Simulation summary

compound	space group	system	theory	result	experimental value
orthorhombic perovskite SrZrO3	Pnma, orthorhombic	using the r²SCAN-relaxed structure	LAK	calculated energy band gap 4.43 eV	-
Cu3 K1 S2	C2/m, monoclinic	-	r²SCAN	calculated direct band gap 0.83 eV	band gap 1.46 eV (powder, UV-vis absorption)
jamesonite (Pb4FeSb6S14)	-	-	r2SCAN0	shear modulus (isotropic average) 13.9 GPa; E_iso 35.5 GPa; ν (polycrystalline) 0.280; elastic stiffness constant C11 35.4 GPa; elastic stiffness constant C12 15.5 GPa; elastic stiffness constant C13 26.0 GPa	-
A15 Cr3Si	-	-	MACE-MPA-0 (a learned potential that was trained on PBE), at its own relaxed structure and not DFT's	formation energy per atom -0.33 eV per atom	formation enthalpy -33.7 kcal/mol, or -0.365 eV/atom (298 K)
calcite-type MgCO3	-	-	r2SCAN+rVV10	elastic stiffness constant C33 165 GPa; elastic stiffness constant C44 62.2 GPa; elastic stiffness constant C66 99.0 GPa	C33 156 GPa (ultrasonic), C44 59.7 GPa (Brillouin spectroscopy), C66 93 GPa (Brillouin scattering)
As2 Mn2 Sr1	P-3m1, trigonal	-	HSE	volume per atom 23.9 Å^3/atom	-
Eu1 Mg2 Sb2	P-3m1, trigonal	-	RPBE	net spin moment 1.40 μB/atom	saturation moment per atom 1.4 μB (trigonal CaAl2Si2-type, single crystal, in a saturating field, 1.8 K, isothermal magnetization up to 5.5 T)
cubic Laves phase ScIr2	-	-	HSEsol	lattice constant a 7.291 Å	a = 7.346 Å (C15 Cu2Mg type)